DFT results

| formula | space group | system | functional | remark | result | observed |
|---|---|---|---|---|---|---|
| rhombohedral BiFeO₃ | - | +1% [112̄0] uniaxial strain | MACE-MPA-0 (machine-learned potential) | not the ground state | E_strained − E_unstrained 0.528 meV/atom; uniaxial stress σ (positive in tension) 1.298 GPa | - |
| Al5 B1 N6 | No. 156 | - | DFT-LDA | doubtful: it includes the strain energy of another functional's geometry | ΔE_f -1.58 eV/atom | - |
| BiScO₃ (bismuth scandium oxide) | No. 160 | - | DFT (PBEsol) | - | relative total energy (P4mm phase taken as zero) -43.16 meV/atom | - |
| Al | No. 225 | - | r2SCAN meta-GGA | - | density of electronic states g(E) within roughly 0.2 eV on either side of the Fermi level 0.348 states/eV per atom; Fermi velocity averaged over the Fermi surface 15.40 10⁵ m/s; m.p. 1087 K | melting point 660 °C (A1, approximate) |
| Ca1 Cd1 O6 Si2 | No. 15 | - | SevenNet-l3i5 (machine-learned potential) | - | lowest optical-branch frequency at the BZ center (negative for an imaginary mode) 74.33 cm⁻¹ | - |
| ordered InGa₀.₅Al₀.₅O₃ | No. 8 | -1% [010] uniaxial strain | MACE-MPA-0+D3(BJ) (machine-learned potential) | - | E_strained − E_unstrained 0.763 meV/atom; uniaxial stress σ (positive in tension) -2.149 GPa | - |
| Ni3 O6 Te1 | No. 146 | NM calculation | r2SCAN meta-GGA | doubtful | a 5.095 Å; lattice parameter c 13.63 Å | Ni3 O6 Te1 (R3): a = 5.109, c = 13.767 Å (292 K, diffraction) |
| Hf1 Pt1 S2 Se2 | No. 6 | +3% [010]/[100] shear strain | HSE06@PBE | - | calculated E_g^dir 1.394 eV | - |
| B3 In1 N4 | No. 156 | - | DFT (PBE) | - | second-order elastic constant C33 574.2 GPa; second-order elastic constant C44 126.4 GPa | - |
| Pt₄VNb₃O₁₃ (platinum vanadium niobium oxide) | No. 160 | - | PBE+U | - | max. atomic spin moment m_s 0.220 μ_B | - |
| Ti₈C₅ (titanium carbide) | No. 166 | at 16 GPa | revPBE | - | density of electronic states g(E) within roughly 0.4 eV on either side of the Fermi level 0.471 states/eV per atom | - |
| Cd2Mg3Se2Te3 | Cm | - | r2SCAN meta-GGA | - | electron effective mass 0.18 m0 | - |
| ordered WTe₁.₅S₀.₅ | - | 2D slab, -1.5% in-plane biaxial strain | DFT (PBEsol) | doubtful | CBM depth below vacuum 3.82 eV | - |
| NbSiC2 | P3m1 | - | DFT (PBE) | - | V/N 12.3 Å^3/atom | - |
| PrRu₃C₂ (praseodymium ruthenium carbide) | No. 191 | - | PET-OMat-S (machine-learned potential) | - | second-order elastic constant C44 100.5 GPa | - |
| Zr2Al3C4 | P63/mmc | +2% biaxial strain in the (11-20) plane, other dimensions held | DFT (PBE) | - | density of electronic states g(E) within roughly 0.4 eV on either side of the Fermi level 0.117 states/eV per atom; E_strained − E_unstrained 12.98 meV/atom; average in-plane stress (σ_xx + σ_yy)/2 (tensile > 0) 8.325 GPa | - |
| Pb1 S1 Te3 | No. 8 | - | r2SCAN meta-GGA | doubtful | density of electronic states g(E) within roughly 0.2 eV on either side of the Fermi level 0.193 states/eV per atom | - |
| intermetallic Ni₂AgSn | No. 225 | - | DFT (PBE) | - | second-order elastic constant C44 69.91 GPa; Drude plasma energy ħω_p averaged over directions 6.376 eV; ρ_0λ averaged over transport directions 7.717 10⁻¹⁶ Ω m²; ν_VRH 0.393 | - |
| WO₃ (tungsten oxide) | No. 221 | - | DFT (PBE) | - | G_VRH 125.9 GPa; Young's modulus (Voigt–Reuss–Hill average) 319.8 GPa; relative total energy (P6/mmm phase taken as zero) -2.54 meV/atom; ν_VRH 0.270; longitudinal wave velocity of the polycrystalline aggregate 7.654 km/s | - |
| Rb2Pb2H5Br | P4/mmm | - | PET-MAD-S 1.6 (machine-learned potential) | - | ΔE_f -0.21 eV/atom | - |
| TiMo | Cmmm | - | optB88-vdW | - | bulk modulus K 179 GPa | - |
| MoTe₂ (molybdenum telluride) | - | 2D slab, +1.2% in-plane biaxial strain | r2SCAN meta-GGA | without LO-TO splitting | top zone-centre optical mode 290 cm⁻¹ | - |
| Mg₂ZnO₃ (magnesium zinc oxide) | No. 164 | - | GW (G₀W₀@PBE) | - | calculated E_g^dir 5.642 eV | - |
| ordered Al₀.₇₅In₀.₂₅P | No. 215 | (001) in-plane biaxial strain of -0.5% | SevenNet-l3i5 (machine-learned potential) | - | lowest optical-branch frequency at the BZ center (negative for an imaginary mode) 100.0 cm⁻¹ | - |
| intermetallic MnFePd₃Ni₃ | No. 99 | (001) in-plane biaxial strain of -1.5% | r2SCAN+rVV10 | - | density of electronic states g(E) within roughly 0.2 eV on either side of the Fermi level 0.503 states/eV per atom; spin polarisation near the Fermi level -43.63 %; max. atomic spin moment m_s 3.934 μ_B | - |
| CdB2CSi | Ima2 | at 9 GPa | DFT (PBEsol) | - | density of electronic states g(E) within roughly 0.2 eV on either side of the Fermi level 0.172 states/eV per atom | - |
| ordered FeS₀.₅Te₀.₅ | - | 2D slab, uniaxial ΔL/L_0 = +1.2% along the in-plane direction orthogonal to a shortest lattice vector | BLYP | - | density of electronic states g(E) within roughly 0.2 eV on either side of the Fermi level 0.706 states/eV per atom | - |
| SnGe2O6 | C222 | at 4 GPa | r2SCAN meta-GGA | - | a 5.411 Å; length of lattice vector b 9.377 Å; lattice parameter c 6.168 Å; volumetric mass density 3.820 g/cm3; mean nearest-neighbour distance 1.741 Å; shortest Sn–neighbor distance in the first coordination shell 1.916 Å | - |
| KGdIr₂S₆ (potassium gadolinium iridium sulfide) | No. 123 | - | DFT (PBE) | - | density of electronic states g(E) within roughly 0.2 eV on either side of the Fermi level 0.758 states/eV per atom; spin polarisation near the Fermi level 4.23 % | - |
| WAsO4 | I41/a | - | DFT (PBEsol) | - | density of electronic states g(E) within roughly 0.4 eV on either side of the Fermi level 0.412 states/eV per atom | - |
| cubic BaPbO₃ | No. 221 | - | MACE-MPA-0 (machine-learned potential) | - | longitudinal wave velocity of the polycrystalline aggregate 4.629 km/s; transverse sound velocity v_t of the polycrystalline aggregate 2.621 km/s; θ_D from elastic constants 341.0 K | BaPbO3 (phase not stated): Debye temperature 166 K (oxygen-deficient, n-type) |
| As2 O9 Pb1 Ta2 | No. 139 | - | MACE-MPA-0 (machine-learned potential) | without LO-TO splitting | top zone-centre optical mode 884 cm⁻¹ | - |